DFT results

KBaNb2N4 (P4mm) was studied in a learned potential, harmonic, on a structure that the potential relaxed and DFT didn't, where its minimum optical mode frequency at Γ from a machine-learning force field (MLFF, imaginary modes negative) equals 72 1/cm, its maximum phonon frequency at Γ from a machine-learned interatomic potential (no NAC) equals 879 1/cm, its lowest phonon frequency at cell-doubling wavevectors from a machine-learning potential (negative if imaginary) equals -10 1/cm, its largest imaginary phonon frequency from a machine-learning potential (given as negative, 0 if none) equals -88 1/cm and its highest phonon wavenumber calculated with a machine-learning force field equals 881 1/cm. Ta(TeO3)2Cl (R-3m) was studied in a learned potential, harmonic, on a structure that the potential relaxed and DFT didn't, where its minimum optical mode frequency at Γ from a machine-learning force field (MLFF, imaginary modes negative) equals -57 1/cm, its maximum phonon frequency at Γ from a machine-learned interatomic potential (no NAC) equals 1060 1/cm, its lowest phonon frequency at cell-doubling wavevectors from a machine-learning potential (negative if imaginary) equals -48 1/cm, its largest imaginary phonon frequency from a machine-learning potential (given as negative, 0 if none) equals -57 1/cm and its highest phonon wavenumber calculated with a machine-learning force field equals 1064 1/cm. Within a learned potential, harmonic, on a structure that the potential relaxed and DFT didn't, Zr2TiMoGa2 (Immm) is found to have a minimum optical mode frequency at Γ from a machine-learning force field (MLFF, imaginary modes negative) of 102 1/cm, a maximum phonon frequency at Γ from a machine-learned interatomic potential (no NAC) of 308 1/cm, a lowest phonon frequency at cell-doubling wavevectors from a machine-learning potential (negative if imaginary) of 58 1/cm, a largest imaginary phonon frequency from a machine-learning potential (given as negative, 0 if none) of 0 1/cm, a highest phonon wavenumber calculated with a machine-learning force field of 308 1/cm and a mean phonon frequency ⟨ω⟩ (MLIP) of 180 1/cm. Within a learned potential, harmonic, on a structure that the potential relaxed and DFT didn't, Na₃O₄P (R3c) is found to have a minimum optical mode frequency at Γ from a machine-learning force field (MLFF, imaginary modes negative) of 48 1/cm, a maximum phonon frequency at Γ from a machine-learned interatomic potential (no NAC) of 1063 1/cm, a lowest phonon frequency at cell-doubling wavevectors from a machine-learning potential (negative if imaginary) of 67 1/cm, a largest imaginary phonon frequency from a machine-learning potential (given as negative, 0 if none) of 0 1/cm, a highest phonon wavenumber calculated with a machine-learning force field of 1113 1/cm and a mean phonon frequency ⟨ω⟩ (MLIP) of 401 1/cm. ordered YSn₀.₇₅Si₀.₂₅ (Amm2) was studied in PET-OMAD, harmonic, on a structure that the potential relaxed and DFT didn't, where its minimum optical mode frequency at Γ from a machine-learning force field (MLFF, imaginary modes negative) equals 69 1/cm, its maximum phonon frequency at Γ from a machine-learned interatomic potential (no NAC) equals 268 1/cm, its lowest phonon frequency at cell-doubling wavevectors from a machine-learning potential (negative if imaginary) equals 35 1/cm, its largest imaginary phonon frequency from a machine-learning potential (given as negative, 0 if none) equals 0 1/cm, its highest phonon wavenumber calculated with a machine-learning force field equals 271 1/cm and its mean phonon frequency ⟨ω⟩ (MLIP) equals 141 1/cm. Ta3NiH4 (P4/mmm) (element: H) was studied in a learned potential, harmonic, on a structure that the potential relaxed and DFT didn't, where its minimum optical mode frequency at Γ from a machine-learning force field (MLFF, imaginary modes negative) equals 78 1/cm, its maximum phonon frequency at Γ from a machine-learned interatomic potential (no NAC) equals 1375 1/cm, its lowest phonon frequency at cell-doubling wavevectors from a machine-learning potential (negative if imaginary) equals -118 1/cm, its largest imaginary phonon frequency from a machine-learning potential (given as negative, 0 if none) equals -130 1/cm and its highest phonon wavenumber calculated with a machine-learning force field equals 1409 1/cm. La3BS6 (Cmc21) was studied in a learned potential, harmonic, on a structure that the potential relaxed and DFT didn't, where its minimum optical mode frequency at Γ from a machine-learning force field (MLFF, imaginary modes negative) equals 58 1/cm, its maximum phonon frequency at Γ from a machine-learned interatomic potential (no NAC) equals 614 1/cm, its lowest phonon frequency at cell-doubling wavevectors from a machine-learning potential (negative if imaginary) equals 35 1/cm, its largest imaginary phonon frequency from a machine-learning potential (given as negative, 0 if none) equals 0 1/cm, its highest phonon wavenumber calculated with a machine-learning force field equals 617 1/cm and its mean phonon frequency ⟨ω⟩ (MLIP) equals 233 1/cm. HV₂ (P4₂/nnm) (element: H) was studied in PET-MAD, harmonic (on a structure that the potential relaxed and DFT didn't), where its minimum optical mode frequency at Γ from a machine-learning force field (MLFF, imaginary modes negative) equals 171 1/cm, its maximum phonon frequency at Γ from a machine-learned interatomic potential (no NAC) equals 1612 1/cm, its lowest phonon frequency at cell-doubling wavevectors from a machine-learning potential (negative if imaginary) equals 94 1/cm, its largest imaginary phonon frequency from a machine-learning potential (given as negative, 0 if none) equals 0 1/cm, its highest phonon wavenumber calculated with a machine-learning force field equals 1639 1/cm and its mean phonon frequency ⟨ω⟩ (MLIP) equals 620 1/cm. Within a learned potential, harmonic, on a structure that the potential relaxed and DFT didn't, Al₂CaO₄ (P1̄) is found to have a minimum optical mode frequency at Γ from a machine-learning force field (MLFF, imaginary modes negative) of 68 1/cm, a maximum phonon frequency at Γ from a machine-learned interatomic potential (no NAC) of 959 1/cm, a lowest phonon frequency at cell-doubling wavevectors from a machine-learning potential (negative if imaginary) of 52 1/cm, a largest imaginary phonon frequency from a machine-learning potential (given as negative, 0 if none) of 0 1/cm, a highest phonon wavenumber calculated with a machine-learning force field of 1003 1/cm and a mean phonon frequency ⟨ω⟩ (MLIP) of 447 1/cm. BBeCu₅F₁₆Li (P1) was studied in PET-OMat, harmonic, on a structure that the potential relaxed and DFT didn't, where its minimum optical mode frequency at Γ from a machine-learning force field (MLFF, imaginary modes negative) equals 73 1/cm, its maximum phonon frequency at Γ from a machine-learned interatomic potential (no NAC) equals 1098 1/cm, its lowest phonon frequency at cell-doubling wavevectors from a machine-learning potential (negative if imaginary) equals 34 1/cm, its largest imaginary phonon frequency from a machine-learning potential (given as negative, 0 if none) equals 0 1/cm, its highest phonon wavenumber calculated with a machine-learning force field equals 1134 1/cm and its mean phonon frequency ⟨ω⟩ (MLIP) equals 314 1/cm. Within a learned potential, harmonic, on a structure that the potential relaxed and DFT didn't, CuHPd (P2₁3) (element: H) is found to have a minimum optical mode frequency at Γ from a machine-learning force field (MLFF, imaginary modes negative) of 71 1/cm, a maximum phonon frequency at Γ from a machine-learned interatomic potential (no NAC) of 834 1/cm, a lowest phonon frequency at cell-doubling wavevectors from a machine-learning potential (negative if imaginary) of 37 1/cm, a largest imaginary phonon frequency from a machine-learning potential (given as negative, 0 if none) of 0 1/cm, a highest phonon wavenumber calculated with a machine-learning force field of 878 1/cm and a mean phonon frequency ⟨ω⟩ (MLIP) of 313 1/cm. SrPdN (P42/mmc) was studied in PET-MAD, harmonic, on a structure that the potential relaxed and DFT didn't, where its minimum optical mode frequency at Γ from a machine-learning force field (MLFF, imaginary modes negative) equals 86 1/cm, its maximum phonon frequency at Γ from a machine-learned interatomic potential (no NAC) equals 749 1/cm, its lowest phonon frequency at cell-doubling wavevectors from a machine-learning potential (negative if imaginary) equals 45 1/cm, its largest imaginary phonon frequency from a machine-learning potential (given as negative, 0 if none) equals 0 1/cm, its highest phonon wavenumber calculated with a machine-learning force field equals 752 1/cm and its mean phonon frequency ⟨ω⟩ (MLIP) equals 250 1/cm. Within PET-MAD, harmonic, on a structure that the potential relaxed and DFT didn't, As₃Cd₄Na (R3̄m) (element: Na) is found to have a minimum optical mode frequency at Γ from a machine-learning force field (MLFF, imaginary modes negative) of 33 1/cm, a maximum phonon frequency at Γ from a machine-learned interatomic potential (no NAC) of 185 1/cm, a lowest phonon frequency at cell-doubling wavevectors from a machine-learning potential (negative if imaginary) of -11 1/cm, a largest imaginary phonon frequency from a machine-learning potential (given as negative, 0 if none) of -11 1/cm and a highest phonon wavenumber calculated with a machine-learning force field of 206 1/cm. Within a learned potential, harmonic, on a structure that the potential relaxed and DFT didn't, CGa₂LaRu₂ (P4/mmm) is found to have a minimum optical mode frequency at Γ from a machine-learning force field (MLFF, imaginary modes negative) of 123 1/cm, a maximum phonon frequency at Γ from a machine-learned interatomic potential (no NAC) of 497 1/cm, a lowest phonon frequency at cell-doubling wavevectors from a machine-learning potential (negative if imaginary) of -92 1/cm, a largest imaginary phonon frequency from a machine-learning potential (given as negative, 0 if none) of -92 1/cm and a highest phonon wavenumber calculated with a machine-learning force field of 713 1/cm. F₆NaSb (P312) was studied in a learned potential, harmonic, on a structure that the potential relaxed and DFT didn't, where its minimum optical mode frequency at Γ from a machine-learning force field (MLFF, imaginary modes negative) equals 80 1/cm, its maximum phonon frequency at Γ from a machine-learned interatomic potential (no NAC) equals 677 1/cm, its lowest phonon frequency at cell-doubling wavevectors from a machine-learning potential (negative if imaginary) equals 34 1/cm, its largest imaginary phonon frequency from a machine-learning potential (given as negative, 0 if none) equals 0 1/cm, its highest phonon wavenumber calculated with a machine-learning force field equals 723 1/cm and its mean phonon frequency ⟨ω⟩ (MLIP) equals 302 1/cm. Within a learned potential, harmonic, on a structure that the potential relaxed and DFT didn't, Be₃Pd₂Y (Cmmm) (element: Be) is found to have a minimum optical mode frequency at Γ from a machine-learning force field (MLFF, imaginary modes negative) of 99 1/cm, a maximum phonon frequency at Γ from a machine-learned interatomic potential (no NAC) of 619 1/cm, a lowest phonon frequency at cell-doubling wavevectors from a machine-learning potential (negative if imaginary) of -30 1/cm, a largest imaginary phonon frequency from a machine-learning potential (given as negative, 0 if none) of -30 1/cm and a highest phonon wavenumber calculated with a machine-learning force field of 647 1/cm. Within a learned potential, harmonic, on a structure that the potential relaxed and DFT didn't, CaYNiH5 (I4mm) (element: H) is found to have a minimum optical mode frequency at Γ from a machine-learning force field (MLFF, imaginary modes negative) of 137 1/cm, a maximum phonon frequency at Γ from a machine-learned interatomic potential (no NAC) of 1645 1/cm, a lowest phonon frequency at cell-doubling wavevectors from a machine-learning potential (negative if imaginary) of 74 1/cm, a largest imaginary phonon frequency from a machine-learning potential (given as negative, 0 if none) of 0 1/cm, a highest phonon wavenumber calculated with a machine-learning force field of 1649 1/cm and a mean phonon frequency ⟨ω⟩ (MLIP) of 670 1/cm. B₂LaTc (Amm2) was studied in PET-MAD, harmonic (on a structure that the potential relaxed and DFT didn't), where its minimum optical mode frequency at Γ from a machine-learning force field (MLFF, imaginary modes negative) equals 111 1/cm, its maximum phonon frequency at Γ from a machine-learned interatomic potential (no NAC) equals 862 1/cm, its lowest phonon frequency at cell-doubling wavevectors from a machine-learning potential (negative if imaginary) equals -14 1/cm, its largest imaginary phonon frequency from a machine-learning potential (given as negative, 0 if none) equals -30 1/cm and its highest phonon wavenumber calculated with a machine-learning force field equals 926 1/cm. Be₂GeTa₂ (P4/mbm) (element: Ge) was studied in a learned potential, harmonic, on a structure that the potential relaxed and DFT didn't, where its minimum optical mode frequency at Γ from a machine-learning force field (MLFF, imaginary modes negative) equals -46 1/cm, its maximum phonon frequency at Γ from a machine-learned interatomic potential (no NAC) equals 745 1/cm, its lowest phonon frequency at cell-doubling wavevectors from a machine-learning potential (negative if imaginary) equals 37 1/cm, its largest imaginary phonon frequency from a machine-learning potential (given as negative, 0 if none) equals -46 1/cm and its highest phonon wavenumber calculated with a machine-learning force field equals 745 1/cm. GdOsH4 (Cmcm) (element: H) was studied in a learned potential, harmonic, on a structure that the potential relaxed and DFT didn't, where its minimum optical mode frequency at Γ from a machine-learning force field (MLFF, imaginary modes negative) equals -682 1/cm, its maximum phonon frequency at Γ from a machine-learned interatomic potential (no NAC) equals 2520 1/cm, its lowest phonon frequency at cell-doubling wavevectors from a machine-learning potential (negative if imaginary) equals -681 1/cm, its largest imaginary phonon frequency from a machine-learning potential (given as negative, 0 if none) equals -682 1/cm and its highest phonon wavenumber calculated with a machine-learning force field equals 2520 1/cm. H₃IrTi (Cmcm) (element: H) was studied in PET-MAD, harmonic (on a structure that the potential relaxed and DFT didn't), where its minimum optical mode frequency at Γ from a machine-learning force field (MLFF, imaginary modes negative) equals 104 1/cm, its maximum phonon frequency at Γ from a machine-learned interatomic potential (no NAC) equals 2012 1/cm, its lowest phonon frequency at cell-doubling wavevectors from a machine-learning potential (negative if imaginary) equals 40 1/cm, its largest imaginary phonon frequency from a machine-learning potential (given as negative, 0 if none) equals 0 1/cm, its highest phonon wavenumber calculated with a machine-learning force field equals 2038 1/cm and its mean phonon frequency ⟨ω⟩ (MLIP) equals 700 1/cm. Ir₃Ni₂Y (P6/mmm) (element: Y) was studied in a learned potential, harmonic, on a structure that the potential relaxed and DFT didn't, where its minimum optical mode frequency at Γ from a machine-learning force field (MLFF, imaginary modes negative) equals 53 1/cm, its maximum phonon frequency at Γ from a machine-learned interatomic potential (no NAC) equals 308 1/cm, its lowest phonon frequency at cell-doubling wavevectors from a machine-learning potential (negative if imaginary) equals 31 1/cm, its largest imaginary phonon frequency from a machine-learning potential (given as negative, 0 if none) equals 0 1/cm, its highest phonon wavenumber calculated with a machine-learning force field equals 330 1/cm and its mean phonon frequency ⟨ω⟩ (MLIP) equals 157 1/cm. Within a learned potential, harmonic, on a structure that the potential relaxed and DFT didn't, Sb₃SeZr₅ (P6₃/mcm) is found to have a minimum optical mode frequency at Γ from a machine-learning force field (MLFF, imaginary modes negative) of 66 1/cm, a maximum phonon frequency at Γ from a machine-learned interatomic potential (no NAC) of 295 1/cm, a lowest phonon frequency at cell-doubling wavevectors from a machine-learning potential (negative if imaginary) of 53 1/cm, a largest imaginary phonon frequency from a machine-learning potential (given as negative, 0 if none) of 0 1/cm, a highest phonon wavenumber calculated with a machine-learning force field of 295 1/cm and a mean phonon frequency ⟨ω⟩ (MLIP) of 151 1/cm. Within a learned potential, harmonic, on a structure that the potential relaxed and DFT didn't, BeF₅LiNa₂ (P4/nmm) (element: Li) is found to have a minimum optical mode frequency at Γ from a machine-learning force field (MLFF, imaginary modes negative) of 89 1/cm, a maximum phonon frequency at Γ from a machine-learned interatomic potential (no NAC) of 871 1/cm, a lowest phonon frequency at cell-doubling wavevectors from a machine-learning potential (negative if imaginary) of 53 1/cm, a largest imaginary phonon frequency from a machine-learning potential (given as negative, 0 if none) of 0 1/cm, a highest phonon wavenumber calculated with a machine-learning force field of 949 1/cm and a mean phonon frequency ⟨ω⟩ (MLIP) of 330 1/cm. Within PET-MAD, harmonic (on a structure that the potential relaxed and DFT didn't), H₂NaPd (P4/mmm) is found to have a minimum optical mode frequency at Γ from a machine-learning force field (MLFF, imaginary modes negative) of 174 1/cm, a maximum phonon frequency at Γ from a machine-learned interatomic potential (no NAC) of 1422 1/cm, a lowest phonon frequency at cell-doubling wavevectors from a machine-learning potential (negative if imaginary) of -22 1/cm, a largest imaginary phonon frequency from a machine-learning potential (given as negative, 0 if none) of -22 1/cm and a highest phonon wavenumber calculated with a machine-learning force field of 1569 1/cm. KNa2B3O6 (C2/c) (element: Na) was studied in a learned potential, harmonic, on a structure that the potential relaxed and DFT didn't, where its minimum optical mode frequency at Γ from a machine-learning force field (MLFF, imaginary modes negative) equals 74 1/cm, its maximum phonon frequency at Γ from a machine-learned interatomic potential (no NAC) equals 1576 1/cm, its lowest phonon frequency at cell-doubling wavevectors from a machine-learning potential (negative if imaginary) equals 17 1/cm, its largest imaginary phonon frequency from a machine-learning potential (given as negative, 0 if none) equals 0 1/cm, its highest phonon wavenumber calculated with a machine-learning force field equals 1582 1/cm and its mean phonon frequency ⟨ω⟩ (MLIP) equals 524 1/cm. Within PET-MAD, harmonic, on a structure that the potential relaxed and DFT didn't, Li₂NbRu (I4/mmm) (element: Li) is found to have a minimum optical mode frequency at Γ from a machine-learning force field (MLFF, imaginary modes negative) of 133 1/cm, a maximum phonon frequency at Γ from a machine-learned interatomic potential (no NAC) of 470 1/cm, a lowest phonon frequency at cell-doubling wavevectors from a machine-learning potential (negative if imaginary) of -78 1/cm, a largest imaginary phonon frequency from a machine-learning potential (given as negative, 0 if none) of -78 1/cm and a highest phonon wavenumber calculated with a machine-learning force field of 479 1/cm. cubic perovskite BaO₃Zr was studied in a learned potential, harmonic, on a structure that the potential relaxed and DFT didn't, where its minimum optical mode frequency at Γ from a machine-learning force field (MLFF, imaginary modes negative) equals 115 1/cm, its maximum phonon frequency at Γ from a machine-learned interatomic potential (no NAC) equals 521 1/cm, its lowest phonon frequency at cell-doubling wavevectors from a machine-learning potential (negative if imaginary) equals -18 1/cm and its highest phonon wavenumber calculated with a machine-learning force field equals 821 1/cm. In the lab, it shows a highest zone-centre phonon of 520 cm⁻¹ (cubic perovskite, ceramic, IR spectroscopy). Within a learned potential, harmonic, on a structure that the potential relaxed and DFT didn't, Br₆LaPbTl (P6̄) is found to have a minimum optical mode frequency at Γ from a machine-learning force field (MLFF, imaginary modes negative) of -21 1/cm, a maximum phonon frequency at Γ from a machine-learned interatomic potential (no NAC) of 164 1/cm, a lowest phonon frequency at cell-doubling wavevectors from a machine-learning potential (negative if imaginary) of -18 1/cm, a largest imaginary phonon frequency from a machine-learning potential (given as negative, 0 if none) of -21 1/cm and a highest phonon wavenumber calculated with a machine-learning force field of 186 1/cm. Within PET-MAD, harmonic (on a structure that the potential relaxed and DFT didn't), Bi₂Pt₃ (R3̄m) is found to have a minimum optical mode frequency at Γ from a machine-learning force field (MLFF, imaginary modes negative) of 55 1/cm, a maximum phonon frequency at Γ from a machine-learned interatomic potential (no NAC) of 137 1/cm, a lowest phonon frequency at cell-doubling wavevectors from a machine-learning potential (negative if imaginary) of 32 1/cm, a largest imaginary phonon frequency from a machine-learning potential (given as negative, 0 if none) of 0 1/cm, a highest phonon wavenumber calculated with a machine-learning force field of 154 1/cm and a mean phonon frequency ⟨ω⟩ (MLIP) of 89 1/cm. Within a learned potential, harmonic, on a structure that the potential relaxed and DFT didn't, BaGe₂Pt (Cmcm) is found to have a minimum optical mode frequency at Γ from a machine-learning force field (MLFF, imaginary modes negative) of 77 1/cm, a maximum phonon frequency at Γ from a machine-learned interatomic potential (no NAC) of 215 1/cm, a lowest phonon frequency at cell-doubling wavevectors from a machine-learning potential (negative if imaginary) of 32 1/cm, a largest imaginary phonon frequency from a machine-learning potential (given as negative, 0 if none) of 0 1/cm, a highest phonon wavenumber calculated with a machine-learning force field of 215 1/cm and a mean phonon frequency ⟨ω⟩ (MLIP) of 124 1/cm. Within a learned potential, harmonic, on a structure that the potential relaxed and DFT didn't, Mg6V4O13(AsO4)2 (C2/m) is found to have a minimum optical mode frequency at Γ from a machine-learning force field (MLFF, imaginary modes negative) of -97 1/cm, a maximum phonon frequency at Γ from a machine-learned interatomic potential (no NAC) of 1012 1/cm, a lowest phonon frequency at cell-doubling wavevectors from a machine-learning potential (negative if imaginary) of -95 1/cm, a largest imaginary phonon frequency from a machine-learning potential (given as negative, 0 if none) of -97 1/cm and a highest phonon wavenumber calculated with a machine-learning force field of 1092 1/cm.